Computed values

Q: What does DFT-HSE06 give for Ge3Sb2O9 (P63/m)?
A: The calculated direct gap E_g^dir is 4.93 eV, the calculated SOC-corrected band gap is 4.64 eV, the calculated density is 4.55 g/cm³ and the E_hull (compound itself excluded from the hull) is 0 meV/atom.

Task: estimate the DFT-PBEsol result for the CrTi2O6(10-12) surface (P-31m, trigonal).
Answer: WF 5.8 eV

Task: estimate the r²SCAN+rVV10 result for LiScSi2O6 (C2/c, monoclinic).
Answer: heat of formation -3.2 eV per atom

Task: estimate the DFT-r2SCAN result for the (001) surface of La3PtSn3 (Pmmn).
Answer: E_surf 0.5 J/m2

Q: What does DFT-r2SCAN give for the Y2ThIr(021) surface (Pnma, orthorhombic)?
A: The WF is 3.3 eV.

Task: estimate the DFT-r2SCAN result for SrAlSiN3 (Pmc2_1, orthorhombic).
Answer: calculated density 4.18 g/cm³, E_hull (compound itself excluded from the hull) 18 meV/atom and cohesive energy (E_coh) 5.52 eV per atom
Measurements on SrAlSiN3 (orthorhombic, Cmc21) find a density of 4.145 g/cm³ (calculated from X-ray cell).

Task: estimate the DFT-r2SCAN result for Sc8N5 (R-3m, rhombohedral).
Answer: modulus of rigidity (G) 70 GPa and modulus of elasticity 177 GPa

Q: What does DFT-HSE06 give for KVO3 (potassium metavanadate) (Pbcm, orthorhombic)?
A: The calculated direct gap E_g^dir is 4.62 eV.
When it is measured, the band gap is 3.1 eV (powder, 295 K, diffuse reflectance).

Task: estimate the DFT-r2SCAN result for Nd5Ni2Bi (I4/mcm, tetragonal).
Answer: volume 27 Å³/atom

Q: What does DFT-r2SCAN give for the (001) surface of Ti5Nb2Mo5 (C2/m)?
A: The E_surf is 2.6 J/m2.

Task: estimate the DFT-HSE06 result for Al72PO72N23 (P3m1, trigonal).
Answer: calculated band gap E_g 4.3 eV

Q: What does r²SCAN+U give for K3NaFe2O8 (P-3m1, trigonal)?
A: The magnetic moment per atom is 0.0 μ_B/atom.